In experiments on YP (Fm-3m), the volume is 22.69 Å³/atom (diffraction). According to TPSS, rock-salt YP has a volume of 22.8 Å³/atom.
At the DFT-LDA level, a sheet of HfTaSn2S8 (-1.5% biaxial strain in its plane) shows a calculated band gap of 0.00 eV.
According to GW (G0W0@PBEsol), InGa2AlP4 (space group Pm) (+2% uniaxial strain along [001]) has a calculated smallest direct gap of 1.783 eV.
Measurements on unstrained GeO2 (rutile-type, P42/mnm) find a highest zone-centre phonon of 873 cm⁻¹ (300 K, micro-Raman spectroscopy). At the DFT (PBEsol) level, rutile GeO2 (space group P42/mnm, No. 136) (+2% uniaxial strain along [100], other dimensions held) (remark: without LO-TO splitting) shows a top optical phonon of 792 cm-1.